DFT results

hybrid DFT (HSE06) run on GeBi2Te4 [R3m] (remark: doubtful: the step to a band edge, which was taken from another method's bands, may not hold here) finished: calculated smallest valence-to-conduction band gap at the same k-point = 0.440 eV; vs lab value: GeBi2Te4 (R-3m): band gap 0.18 eV
HSEsol run on trigonal AlB2P3 [P3m1, no. 156], (11-20) face, 8.5 Å thick finished: calculated smallest valence-to-conduction band gap at the same k-point = 1.483 eV
TPSS run on trigonal AlGaIn2N4 [P3m1, no. 156] finished: calculated smallest valence-to-conduction band gap at the same k-point = 0.459 eV
r²SCAN+SOC run on GaP (gallium phosphide), slab cut parallel to the (110) plane, thickness of about 10 Å, with substitution of the outermost P by Sb (remark: doubtful: the gap is so narrow that the bands may be crossed or inverted) finished: calculated smallest valence-to-conduction band gap at the same k-point = 0.788 eV
hybrid DFT (HSE06) run on orthorhombic zinc silicon nitride [Pna2_1, no. 33] finished: calculated smallest valence-to-conduction band gap at the same k-point = 4.971 eV
SCAN run on rocksalt magnesium selenide, (0 0 1) face, 10.9 Å thick finished: calculated smallest valence-to-conduction band gap at the same k-point = 2.986 eV; vs lab value: bulk MgSe (zincblende, F-43m): band gap 4.0 eV
PBE0@PBE run on monoclinic Ga2SeTe [Cm, no. 8] finished: calculated smallest valence-to-conduction band gap at the same k-point = 2.378 eV; vs lab value: GaTe0.5Se0.5 (alloy, monoclinic, C2/m): band gap 1.8 eV (nanostructure, photoluminescence)
HSE06@PBE run on wurtzite magnesium oxide [P6_3mc, no. 186] finished: calculated smallest valence-to-conduction band gap at the same k-point = 4.989 eV; vs lab value: MgO (rocksalt, Fm-3m): band gap 7.5 eV (approximate value)